Simulation summary

| Crystal | Symmetry | System | measured | Method | Remark | Result |
|---|---|---|---|---|---|---|
| Ca2GePd2 | Fdd2, No. 43 | -0.5% equibiaxial strain in (100) | - | DFT-PBEsol | - | maximum first-shell bond length around germanium 2.508 Å; perpendicular strain ε⊥ along the (100) normal 0.513 % |
| F7LiOV2 | Cm, No. 8 | - | - | DFT-r2SCAN | - | largest on-site spin moment 1.010 μ_B |
| MnAl2O4 spinel | Fd-3m | - | ordered moment 3.91 μB (cubic, for Mn, 4.2 K) | DFT-PBE | - | largest on-site spin moment 4.254 μ_B |
| inverse Heusler Mn2CoSi | F-43m | - | - | DFT (LDA) | - | net magnetization 0.74 Bohr magnetons per atom |
| Rb3As5O9 | P31m | - | - | MACE-MPA-0 (machine-learned potential) | - | B0 14 GPa |
| α-trisilicon tetranitride | - | - | volume 10.49 Å³/atom (diffraction) | non-SCC DFTB (tight binding) | - | volume 10.4 Å³/atom |
| AsIn2P | P-4m2, No. 115 | +2% equibiaxial strain in (001) | - | DFT (LDA) | - | lattice parameter a 4.274 Å; c-axis length 11.55 Å; ρ 5.279 g/cm3; mean NN distance 2.573 Å; shortest As–neighbor distance in the first coordination shell 2.608 Å; maximum first-shell bond length around arsenic 2.608 Å |
| O2PdSr | P4/mmm, No. 123 | - | - | DFT-PBE | - | formation energy from the elements -1.57 eV per atom |
| chromium(III) iodide | - | 2D sheet | - | DFT-PBEsol | - | largest on-site spin moment 2.921 μ_B |
| C2SiTi | P63mc, No. 186 | -2% equibiaxial strain in (0001) | - | DFT-r2SCAN | - | hole effective mass (harmonic mean over directions) 0.482 m₀ |
| Cr2MoS8W | P3m1, No. 156 | - | - | DFT (LDA) | doubtful | calculated Eg 0.17 eV |
| C2HfNb | R-3m, No. 166 | - | - | DFT-PBEsol | - | mean density of states in a window of roughly ±0.2 eV centred on EF 0.275 states/eV per atom |
| NiTe4Tl2Zr | I-42m, No. 121 | - | - | DFT-r2SCAN | doubtful | volume 32.3 Å³/atom |
| Hg4SeTe4Zn | I-4, No. 82 | - | - | SevenNet-l3i5 (machine-learned potential) | without LO-TO splitting | maximum zone-center phonon frequency (no LO-TO splitting) 162 1/cm |
| nickel thiophosphate | C2/m, No. 12 | under uniaxial strain of +0.5% in the [100] direction | unstrained NiPS3 (C2/m): ordered moment 1.05 μB (for Ni, by neutron diffraction) | PBE+D3(BJ) | - | largest on-site spin moment 1.081 μ_B; strain-induced change in total energy 0.164 meV/atom; uniaxial stress (tension positive) 0.688 GPa |
| Mn3NPt | P-4m2, No. 115 | - | Mn3NPt (Pm-3m): volume 12.53 Å³/atom (diffraction) | DFT-PBEsol | - | volume 11.3 Å³/atom |